First-principles data

Formula; Symmetry; System; Functional; Calculated band gap [eV]; measured
scheelite-type LuVO4; I41/a, tetragonal; at 10 GPa; HSE12s; 4.79; LuVO4 (I41/amd) at ambient pressure: band gap 3.8 eV (single crystal)
VNbC2; Pmm2; -; optB86b-vdW; 0.00; -
WO3; P-421m; +1.5% biaxial strain in the (001) plane, other dimensions held; B3LYP; 3.21; unstrained WO3 (P21/c): band gap 2.6 eV (bulk)
GaAl2As3; I-4m2; -; PBEsol+SOC; 1.14; -
beta-W-type Nb3In; -; at 6 GPa; HISS; 0.00; Nb3In (Pm-3n) at ambient pressure: band gap 0 eV (a metal, no gap)
MgZn2S3; P3m1; on the lattice of MgZn2Se3; M06-HF; 7.66; -
NaCl-type CdS; -; under biaxial strain of +2% in the (111) plane; DFT-LDA; 0.00; unstrained CdS (P63mc): band gap 2.4 eV (295 K)
NaMg2AlS4; I-42m, tetragonal; -; rSCAN; 3.99; -
GaAl3As4; P3m1, trigonal; cell parameters taken from InAl3As4; rev-vdW-DF2; 0.68; unstrained Ga0.25Al0.75As (alloy, F-43m): band gap 2.0 eV (300 K, indirect, Schottky barrier photoresponse)
Ga3Al2As3P2; Cm; +1.5% shear strain between [001] and [010]; HSE06 hybrid DFT; 2.03; -
Sc3GeTe2; Immm, orthorhombic; cell parameters taken from Sc3SiTe2; WC; 0.00; -
ZrIrZnIn; F-43m, cubic; ε_[110] = -1%, uniaxial; AM05; 0.00; -
Sc2HfCu; P4/mmm, tetragonal; ε_[001] = +0.5%, uniaxial; HSE06 hybrid DFT; 0.00; -
Ni3Co4Ge2; P-3m1, trigonal; -; HSE06 hybrid DFT; 0.00; -
TaW2MoAs4; Pmm2, orthorhombic; -; vdW-DF2; 0.00; -
HfNb5Pd2; Immm, orthorhombic; -; HSE06 hybrid DFT; 0.00; -
Ba2AuBi; Fm-3m; -; r2SCAN+SOC; 0.54; -
Ca3SeO6; R-3, rhombohedral; -; HSE06 hybrid DFT; 5.13; -
MgSiO3; R32; -; GGA-PBEsol; 5.04; MgSiO3 (enstatite, Pbca): band gap 8.8 eV (300 K, normal-incidence specular reflectance)
Ga2TaAsO8; Cmmm; -3.6% biaxial strain in the (010) plane; EV93; 2.16; -
TiZrMoSi6; P2, monoclinic; -; GGA-PBEsol; 0.00; -
ZrMoN2; Pmmn, orthorhombic; -; r2SCAN meta-GGA; 0.00; -
CuAgZnGeS4; I-4, tetragonal; -; HISS; 2.25; -
α-PbO; P4/nmm, tetragonal; [001] axis strained by +3%, remaining dimensions unchanged; HSE06 hybrid DFT; 2.04; unstrained PbO (tetragonal alpha-PbO (litharge), P4/nmm): band gap 1.8 eV (single crystal, reflectivity)